CaMnCr4Se8 (space group F-43m, cubic), -1% [111] uniaxial strain; DFT (PBEsol) (remark: without LO-TO splitting); top zone-centre optical mode: 289 cm^-1
Sc3GaN4 (space group Cmmm, orthorhombic); DFT (PBEsol) (remark: without LO-TO splitting); top zone-centre optical mode: 663 cm^-1
V3MoRu2 (space group P4/mmm, tetragonal); DFT (PBEsol) (remark: without LO-TO splitting); top zone-centre optical mode: 305 cm^-1
15R-silicon carbide, ε_biax = +1.6% in the (11-20) plane; Tersoff (force field) (remark: without LO-TO splitting); top zone-centre optical mode: 979 cm^-1; vs experimental value: unstrained SiC (15R, R3m): highest zone-centre phonon 965 cm⁻¹ (Raman)
BaSrAg2As2 (space group P-3m1, trigonal); r2SCAN meta-GGA (remark: without LO-TO splitting); top zone-centre optical mode: 167 cm^-1
Sn7Si5C2 (space group R3m, rhombohedral); r2SCAN meta-GGA (remark: without LO-TO splitting); top zone-centre optical mode: 615 cm^-1
TiCo2Pt (space group P4/mmm, tetragonal); SevenNet-l3i5 (machine-learned potential) (remark: without LO-TO splitting); top zone-centre optical mode: 234 cm^-1
InGa3Te3S (space group P3m1, trigonal), ε_biax = -1% in the (0001) plane; rVV10 (remark: without LO-TO splitting); top zone-centre optical mode: 272 cm^-1
CuPS3 (space group P42/mnm, tetragonal), under uniaxial strain of +3.6% in the [001] direction, other dimensions fixed; r2SCAN+D4 (remark: without LO-TO splitting); top zone-centre optical mode: 563 cm^-1
Mg4SSe3 (space group Pm-3m, cubic), -1.6% [110] uniaxial strain; r2SCAN meta-GGA (remark: without LO-TO splitting); top zone-centre optical mode: 249 cm^-1
Fr2Ga2P2O (space group C2/m, monoclinic); HSE06 hybrid DFT (remark: without LO-TO splitting); top zone-centre optical mode: 654 cm^-1
MgYPt2Si2 (space group P-3m1, trigonal); PET-OMat-S (machine-learned potential) (remark: without LO-TO splitting); top zone-centre optical mode: 331 cm^-1
chalcopyrite AgTlSe2, ε_biax = -1.5% in the (100) plane; PET-OMAD-S (machine-learned potential) (remark: without LO-TO splitting); top zone-centre optical mode: 180 cm^-1
hafnium monosulfide (HfS) (space group I41md, tetragonal), biaxially strained by -3% in the (001) plane, cell otherwise fixed; MACE-MPA-0+D3(BJ) (machine-learned potential) (remark: without LO-TO splitting); top zone-centre optical mode: 352 cm^-1
AgHg2GaS4 (space group I-42m, tetragonal); BLYP (remark: without LO-TO splitting); top zone-centre optical mode: 290 cm^-1
Rb3SeO4F (space group P-43m, cubic); DFT (PBEsol) (remark: without LO-TO splitting); top zone-centre optical mode: 829 cm^-1
Mg2Cd2STe3 (space group Cm, monoclinic), external pressure of 1.5 GPa; DFT (PBEsol) (remark: without LO-TO splitting); top zone-centre optical mode: 316 cm^-1
Al4NP3 (space group Amm2, orthorhombic); PET-MAD-S 1.6 (machine-learned potential) (remark: without LO-TO splitting); top zone-centre optical mode: 564 cm^-1
LaZnPO (space group R-3m, rhombohedral), -1.5% [11-20] uniaxial strain; HSE03 (remark: without LO-TO splitting); top zone-centre optical mode: 423 cm^-1
Sr2AuGa3 (space group P-6m2, hexagonal); DFT (PBEsol) (remark: without LO-TO splitting); top zone-centre optical mode: 199 cm^-1
SrCa2Tl2As4 (space group C2/m, monoclinic); DFT (PBEsol) (remark: without LO-TO splitting); top zone-centre optical mode: 203 cm^-1
In2Al2AsP3 (space group P3m1, trigonal); HSE06 hybrid DFT (remark: without LO-TO splitting); top zone-centre optical mode: 443 cm^-1
Au5Sn (space group R32, rhombohedral), +1.5% [0001] uniaxial strain; DFT-LDA (remark: without LO-TO splitting); top zone-centre optical mode: 155 cm^-1
YNiSi (space group P4/nmm, tetragonal); DFT (PBEsol) (remark: without LO-TO splitting); top zone-centre optical mode: 335 cm^-1
Co7Al2 (space group P-3m1, trigonal); r2SCAN meta-GGA (remark: without LO-TO splitting); top zone-centre optical mode: 362 cm^-1
ZrZnGa2 (space group P4/mmm, tetragonal); SevenNet-l3i5 (machine-learned potential) (remark: without LO-TO splitting); top zone-centre optical mode: 198 cm^-1
beta-V2O5 (space group P21/m), +1.2% biaxial strain in the (001) plane; rVV10 (remark: without LO-TO splitting); top zone-centre optical mode: 1042 cm^-1; vs experimental value: unstrained V2O5 (P21/m): highest zone-centre phonon 1017 cm⁻¹ (powder, Raman spectroscopy)
Pt3Au2 (space group P-3m1, trigonal), ε_biax = +1% in the (11-20) plane; r2SCAN meta-GGA (remark: without LO-TO splitting); top zone-centre optical mode: 148 cm^-1
Ba3P2O8 (space group R-3m, rhombohedral); r2SCAN meta-GGA (remark: without LO-TO splitting); top zone-centre optical mode: 1045 cm^-1; vs experimental value: highest zone-centre phonon 1043 cm⁻¹ (powder, Raman)
spinel cadmium indate, under uniaxial strain of +1% in the [001] direction, other dimensions fixed; PBE0 (remark: without LO-TO splitting); top zone-centre optical mode: 604 cm^-1
Cs3Au3P2 (space group R-3m, rhombohedral), +0.75% [11-20] uniaxial strain; HSE06 hybrid DFT (remark: without LO-TO splitting); top zone-centre optical mode: 301 cm^-1
Ta4NiIr7 (space group C2/m, monoclinic), ε_biax = +2% in the (001) plane; HSE06 hybrid DFT (remark: without LO-TO splitting); top zone-centre optical mode: 204 cm^-1